DFT results

Cd2Zn2STe3 (space group Cm); PBEsol; electron effective mass: 0.08 m₀
As$_4$Li$_7$Nb (space group No. 15); PET-OMat-S+D3(BJ) (machine-learned potential) (remark: without LO-TO splitting); highest phonon wavenumber at q = 0 (without LO–TO splitting): 438 cm-1
CdSeTeZn (space group No. 25), biaxially strained by -2.4% in the (100) plane; Stillinger-Weber (force field); V/N: 27.3 A^3/atom
Hg$_6$Se$_7$Sn$_2$Te (space group No. 6); PET-OMAD-S (machine-learned potential) (remark: without LO-TO splitting); highest phonon wavenumber at q = 0 (without LO–TO splitting): 167 cm-1
Ge2Sb2Se2Te3 (space group Cm), +2.4% biaxial strain in the (001) plane; PBEsol; strain energy: 9.383 meV/atom; average in-plane normal stress (+ tensile, − compressive): 2.189 GPa
AlGaIn2O6 (space group R3); r2SCAN+D3(BJ); computed direct gap E$_g$,dir: 2.592 eV
As$_4$B$_2$Ba$_3$ (space group No. 19), at a pressure of 4 GPa; PBEsol; longest center-to-vertex distance in the B coordination polyhedron: 1.874 Å; volume strain ε$_V$: -11.23 %
Ga$_3$InS$_4$ (space group No. 156); PBE+D3(BJ); D$_{calc}$: 4.176 g/cc; mean distance to the closest neighbouring atom: 2.392 Å; lattice parameter along the a axis: 3.655 Å; c: 15.55 Å; average distance from the S site to its 3 nearest neighbors: 2.392 Å
AlCNZr (space group No. 123), +1.5% biaxial strain in (001), no Poisson relaxation; PBEsol (remark: without LO-TO splitting); highest phonon wavenumber at q = 0 (without LO–TO splitting): 601 cm-1
MoO$_4$W (space group No. 187), uniaxial strain ∥ [1-100]: +1%, transverse dimensions constant; PBE+D3(BJ); strain energy: 1.649 meV/atom; uniaxial stress (tension positive): 4.889 GPa
GaInPSb (space group No. 6); PBEsol; V/N: 26.8 A^3/atom
ClO$_3$Rb (space group No. 160), fixed RbO$_3$Br cell; GW (G₀W₀@PBE); computed direct gap E$_g$,dir: 8.716 eV
HgMgNaNd (space group No. 216); MS2 (remark: not the ground state); net magnetic moment μ: 1.08 μB per atom
Cu$_2$Ge$_2$Th (space group No. 139); r2SCAN+SOC (remark: doubtful: it includes the strain energy of another functional's geometry); formation energy from the elements: -0.52 eV per atom
Ge$_9$Si (space group No. 119), +2.4% [001]/[100] shear strain; GFN1-xTB (tight binding); lowest ω$_{opt}$(Γ) (< 0 if imaginary): 49.98 cm-1
HfSi$_4$Ti$_3$ (space group No. 6), -4.5% biaxial strain in (001), no Poisson relaxation; PBEsol; electronic DOS in a window of about ±0.2 eV centered on the Fermi energy: 0.285 states/eV per atom
HfO$_8$Zr$_3$ (space group No. 121); PBE; V/N: 11.5 A^3/atom
Ni$_3$Si (space group No. 221); PBEsol; lattice parameter along the a axis: 3.461 Å; D$_{calc}$: 8.175 g/cc; mean distance to the closest neighbouring atom: 2.448 Å; vs observed: a = 3.504 Å (Cu3Au type), density = 7.905 g/cm³ (Cu3Au type)
Al$_3$C$_3$Ti (space group No. 194); PET-OMAD-S (machine-learned potential); Voigt–Reuss–Hill shear modulus: 124.4 GPa; Young's modulus (Voigt–Reuss–Hill average): 301.5 GPa; C$_{11}$: 347.1 GPa; C$_{12}$: 130.6 GPa; C$_{13}$: 81.20 GPa; C$_{33}$: 301.7 GPa
pyrite-type IrO$_2$; PW91; lowest ω$_{opt}$(Γ) (< 0 if imaginary): 183.6 cm-1
orthorhombic PtSi, +3% [100] uniaxial strain; r2SCAN; electronic DOS in a window of about ±0.2 eV centered on the Fermi energy: 0.252 states/eV per atom
Hg3Zn5Te8 (space group P3m1); Stillinger-Weber (force field); V/N: 30.2 A^3/atom
W3Mo (space group P2/m); PET-OMat-S (machine-learned potential); V/N: 16.1 A^3/atom
Ni (space group No. 191); PBE; computed E$_g$: 0.00 eV; vs observed: Ni (Fm-3m): band gap = 0 eV (a metal, no gap)
Al$_7$Fe$_3$Ge$_3$ (space group No. 194); PBE; lattice parameter along the a axis: 7.521 Å; c: 7.642 Å
B2 AuMg (space group No. 221); PBE; D$_{calc}$: 10.17 g/cc; mean distance to the closest neighbouring atom: 2.863 Å; lattice parameter along the a axis: 3.306 Å; average distance from the Au site to its 8 nearest neighbors: 2.863 Å; vs observed: a = 3.259 Å (diffraction)
SrFe2ZrO6 (space group P4/mmm), at 8 GPa; MACE-MPA-0 (machine-learned potential); V/N: 11.1 A^3/atom
HfN$_4$TiZr$_2$ (space group No. 10); r2SCAN (remark: doubtful: it includes the strain energy of another functional's geometry); energy relative to the Cmmm ordering: -16.76 meV/atom
Sn2Si3C4Ge (space group R3m), +1% biaxial strain in the (0001) plane; PBEsol; lattice parameter along the a axis: 3.451 Å; c: 42.55 Å; D$_{calc}$: 5.022 g/cc; mean distance to the closest neighbouring atom: 1.999 Å; minimum first-shell distance around Ge: 2.268 Å; longest center-to-vertex distance in the Ge coordination polyhedron: 2.268 Å
BaLaTi2O6 (space group Fm-3m); SevenNet-0 (machine-learned potential); longitudinal acoustic velocity (polycrystalline average): 6.503 km s⁻¹; S-wave velocity of the polycrystalline material: 3.489 km s⁻¹; Debye temperature Θ$_D$ from the average sound velocity: 496.7 K
white tin (Sn); PBEsol (remark: without LO-TO splitting); highest phonon wavenumber at q = 0 (without LO–TO splitting): 132 cm-1; vs observed: highest zone-centre phonon = 126.6 cm⁻¹ (β-Sn, Γ5 mode, zero-pressure value of fit to pressure data, Raman spectroscopy)
GeO$_4$Si (space group No. 65), +1.6% biaxial strain in (001), no Poisson relaxation; rigid-ion Morse (force field) (remark: without LO-TO splitting); highest phonon wavenumber at q = 0 (without LO–TO splitting): 964 cm-1